DFT results

With DFT (r2SCAN), we obtain for HfV6Ga6 [Immm, orthorhombic] an avg. Bader charge (Hf) of 1.45 e, an avg. Bader charge (V) of 0.53 e and an avg. Bader charge (Ga) of -0.77 e.
In the lab, Zr2Ga (I4/mcm) shows a formation enthalpy of -160 kJ/mol (give or take 0.022, by direct synthesis calorimetry). With DFT (r2SCAN), we obtain for Zr2Ga [P63/mmc, hexagonal] a heat of formation of -0.49 eV atom⁻¹.
With DFT (r2SCAN), we obtain for Ti10RhSb5 [I422, tetragonal] a principal EFG component Vzz at the Rh site of 5.11 ×10²¹ V/m² and a (Vxx − Vyy)/Vzz at the Rh site of 0.00.
With r2SCAN+rVV10, we obtain for Cs3Sr2NpSe6 [C2/m, monoclinic] an electron effective mass along a of 1.4 m_0 and an electron effective mass me* along the b direction of 19 m_0.
With r2SCAN+rVV10, we obtain for Ca2GaBiAs [P21/m, monoclinic] a DOS at the Fermi level (SOC included) of 0.42 per eV per atom.
With r2SCAN+U, we obtain for CuZn2SeO6 [C2/c, monoclinic] a largest sphere-integrated spin magnetisation of 0.71 μ_B.
Calculations on CsTlCu2I4 [I222] with r2SCAN + spin-orbit coupling yield a valence-band spin-splitting energy of 98 meV, a conduction band spin-splitting energy of 250 meV and a conduction band spin splitting parameter αc of 1.2 eV Å.
Calculations on Au3Sb [Cmcm, orthorhombic] with DFT (r2SCAN) yield a minimum gold–antimony bond distance d_min of 2.83 Å and a nearest-neighbour Au–Au distance of 2.84 Å.
Calculations on Cs2Y2PuS6 [C2/m, monoclinic] with r2SCAN+rVV10 yield an electron density-of-states effective mass of 16 m_0, a 300 K effective density of conduction-band states NC of 1.6e+21 cm^-3, an energy separation to the next conduction band of the same spin of 0.19 eV, a mh* of 2.4 m_0, a density of states effective mass of holes of 2.5 m_0 and a Nv at room temperature of 1e+20 cm^-3.
Calculations on Pd6PtSi [R-3, rhombohedral] with DFT (r2SCAN) yield a ⟨V_Bader⟩(Pd) of 16.0 Å3, a ⟨V_Bader⟩(Pt) of 18.1 Å3 and a ⟨V_Bader⟩(Si) of 7.4 Å3.
Calculations on Zn2Ti3O8 [R-3m] with DFT (r2SCAN) yield a hole eff. mass (ab plane) of 1.8 m_0 and a hole eff. mass (c direction) of 3.3 m_0.
With DFT (r2SCAN), we obtain for Ba2InAl7 [P-4m2] a volume-normalised absorption cross-section of a small spherical particle in water over 400–700 nm of 9.8 μm²/μm³ and a volume-normalised absorption cross-section of a small spherical particle in water over 700–1350 nm of 4.4 μm²/μm³.